Simulation summary

Q: What does r2SCAN meta-GGA give for hexagonal Co6MgSi6 (P6/mmm)?
A: The density of states N(E) averaged over approximately EF ± 0.4 eV is 0.379 states/eV per atom.

Q: What does GGA-PBEsol give for tetragonal Fe2Ni3Pt3 (P4mm)?
A: The lattice constant a is 3.748 Å, the cell length c is 7.161 Å, the ρ_calc is 14.41 g cm⁻³ and the mean distance to the closest neighbouring atom is 2.518 Å.

Q: What does HSE06@PBE give for trigonal MoS2Se2W (P3m1) (+1% [11-20] uniaxial strain)?
A: The computed minimum direct band gap is 2.066 eV.
In experiments on MoS2Se2W (alloy, P63/mmc), the optical gap is 1.74 eV (nanostructure, UV-Vis absorbance).

Task: estimate the GGA-PBEsol result for MnCoF4 (Cmmm) (+1.6% uniaxial strain along [100], other dimensions held).
Answer: maximum site-projected spin moment 4.488 μ_B, E_strained − E_unstrained 0.999 meV per atom and stress along the uniaxial loading direction (positive for tension) 2.791 GPa

Task: estimate the GGA-PBE result for orthorhombic HfO8SnZr2 (Amm2) (+0.5% equibiaxial strain in (010)).
Answer: mean atomic volume 12 Å3/atom

Task: estimate the GGA-PBE result for ilmenite-type MnNiO3 (uniaxial [1-100] strain of +4.5%, laterally clamped) (remark: not the ground state; doubtful).
Answer: effective mass of electrons 2.36 m0

Task: estimate the SevenNet-l3i5 (machine-learned potential) result for orthorhombic In2N5Sc2Y (Imm2) (remark: without LO-TO splitting).
Answer: highest phonon wavenumber at q = 0 (without LO–TO splitting) 559 cm-1

Q: What does GGA-PBE give for orthorhombic CNNbTa (Pmm2)?
A: The E_f is -0.7 eV per atom.